- ordered In<sub>0.5</sub>Al<sub>0.5</sub>As in P3m1, -3% equibiaxial strain in (11-20): PET-OMAD-S (machine-learned potential) (remark: without LO-TO splitting) highest Γ-point phonon frequency 356 cm⁻¹
- Ca2LaPt2PdGe3 in Amm2, on the lattice of Ca2LaPt2PdSn3: r²SCAN electronic density of states near the Fermi level (within about 0.2 eV) 0.495 states/eV per atom, G<sub>H</sub> 20.13 GPa, VRH-averaged elastic modulus E 27.96 GPa, Poisson's ratio (Hill) -0.305, longitudinal sound velocity v<sub>l</sub> (polycrystalline) 2.075 km/s, S-wave velocity of the polycrystalline material 1.630 km/s
- Pd<sub>8</sub>Tl in I4/mmm: SCAN+rVV10 electronic density of states near the Fermi level (within about 0.2 eV) 1.171 states/eV per atom
- Cd<sub>5</sub>HgS<sub>3</sub>Te<sub>3</sub> in Cm, +0.8% equibiaxial strain in (001): GGA-PBEsol (remark: doubtful: the gap is so narrow that the bands may be inverted) hole effective mass m<sub>h</sub>* harmonically averaged over directions 0.124 m_e
- disilver trioxide in Fdd2, sheared by +2.25% between the [010] and [001] axes: GGA-PBEsol strain energy E<sub>s</sub> 0.976 meV/atom, shear stress 1.124 GPa
- GeTiO<sub>3</sub> in P4mm, at 16 gigapascals: r²SCAN calculated bandgap energy 1.74 eV
- ZnPb<sub>2</sub>Sn<sub>3</sub>Te<sub>5</sub>Se in Cm: PET-MAD-S 1.6 (machine-learned potential) softest optical mode frequency at q = 0 (negative if unstable) 29.54 cm⁻¹
- C<sub>5</sub>H<sub>8</sub>BrIN<sub>2</sub>OS in P-1: r²SCAN+D3(BJ) mean atomic volume 13.0 Å3/atom [experiment: volume 13.41 Å³/atom (294 K, diffraction)]
- FeRhPd<sub>2</sub> in P4/mmm: TPSS magnetization M 1.15 μB per atom
- MnFe<sub>7</sub> in Im-3m: GGA-PBEsol incompressibility 240 GPa
- Mo<sub>2</sub>Co in I4/mcm: r²SCAN electronic density of states near the Fermi level (within about 0.2 eV) 0.997 states/eV per atom
- Ti<sub>2</sub>Ag<sub>2</sub>ZnF<sub>14</sub> in C2/m: SevenNet-l3i5 (machine-learned potential) (remark: without LO-TO splitting) highest Γ-point phonon frequency 608 cm⁻¹
- Ge<sub>10</sub>H<sub>16</sub>O<sub>5</sub> in P1, at 2 gigapascals: HSE06+D3 calculated minimum direct band gap 4.130 eV
- BaAg<sub>2</sub>SiS<sub>3</sub>Se in Cmm2: DD-RSH-CAM calculated minimum direct band gap 2.385 eV
- U<sub>4</sub>Ir<sub>4</sub>TlIn in P4/m, +1.5% equibiaxial strain in (001): r²SCAN (remark: doubtful) mean atomic volume 21.6 Å3/atom
- In<sub>3</sub>BP<sub>3</sub>As in P3m1: r²SCAN mass density 4.744 g/cm³, mean nearest-neighbour (NN) spacing 2.361 Å, a-axis lattice constant 3.979 Å, lattice parameter c 13.35 Å, mean bond length between the B site and its 4 nearest neighbours 2.277 Å
- sulphur dioxide in Aea2, at 1 gigapascals: TM hole effective mass m<sub>h</sub>* harmonically averaged over directions 1.889 m_e
- CdGa<sub>4</sub>P<sub>4</sub>Se in R3m: HSE calculated bandgap energy 2.18 eV
- C<sub>6</sub>H<sub>4</sub>N<sub>2</sub>S<sub>4</sub> in P2<sub>1</sub>/c: HSE06+D3(BJ) calculated bandgap energy 0.49 eV
- Zr<sub>6</sub>ZnBi<sub>2</sub> in P-62m: LDA mean atomic volume 21.6 Å3/atom
- Ta<sub>6</sub>WMo<sub>5</sub> in Immm: GGA-PBEsol Debye characteristic temperature from elastic data 318.5 K
- BaLa<sub>2</sub>O<sub>4</sub> in Cmcm, uniaxial [100] strain of +1.5%, laterally clamped: GGA-PBEsol (remark: doubtful) hole effective mass m<sub>h</sub>* harmonically averaged over directions 1.763 m_e
- RuNiCu<sub>3</sub>Al<sub>5</sub> in P4mm: HSE calculated bandgap energy 0.00 eV
- Fe<sub>5</sub>Ge<sub>2</sub> in Ibam: GGA-PBEsol electronic density of states near the Fermi level (within about 0.4 eV) 0.890 states/eV per atom, spin polarisation in the vicinity of the Fermi level -12.57 %, largest local magnetic moment (spin contribution) 2.345 Bohr magnetons
- Ca2CoPt3 in C2/m: r²SCAN incompressibility 127 GPa
- ScCoC in P4<sub>2</sub>/mmc, treated as non-magnetic: GGA-PBEsol a-axis lattice constant 3.531 Å, lattice parameter c 6.028 Å, mass density 5.121 g/cm³, mean nearest-neighbour (NN) spacing 1.951 Å
- TiPt<sub>2</sub>S<sub>2</sub>Se<sub>4</sub> in P-3m1, +2% biaxial strain parallel to (0001), zero out-of-plane strain: r²SCAN+D3(BJ) mean nearest-neighbour (NN) spacing 2.504 Å, minimum first-shell coordination distance d<sub>min</sub> of Pt 2.506 Å, maximum distance from Pt to its first-shell neighbors 2.513 Å
- ordered Cd<sub>0.875</sub>Hg<sub>0.125</sub>Se<sub>0.125</sub>Te<sub>0.875</sub> in R3m: vdW-DF2 (remark: doubtful: it includes the strain energy of another functional's geometry) formation enthalpy -0.36 eV atom⁻¹
- Ti<sub>3</sub>Ru<sub>2</sub>Ga<sub>3</sub> in P-62m: MACE-MPA-0 (machine-learned potential) G<sub>H</sub> 49.99 GPa, VRH-averaged elastic modulus E 132.7 GPa, C11 195.0 GPa, C12 122.3 GPa, C13 76.86 GPa, C33 214.5 GPa
- Ba<sub>2</sub>ZnSn in Imm2: r²SCAN mean carrier speed at the Fermi energy 2.927 10⁵ m/s
- GaCoF6 in R-3: TM electronic density of states near the Fermi level (within about 0.2 eV) 0.639 states/eV per atom, spin polarisation in the vicinity of the Fermi level -99.98 %, largest local magnetic moment (spin contribution) 3.175 Bohr magnetons
- wurtzite zinc telluride, uniaxially strained by -1% along [11-20]: GGA-PBEsol hole effective mass m<sub>h</sub>* harmonically averaged over directions 0.236 m_e, strain energy E<sub>s</sub> 0.685 meV/atom, axial stress under uniaxial loading (tensile positive) -0.676 GPa [experiment: unstrained ZnTe (F-43m): hole mass 0.68 m_e]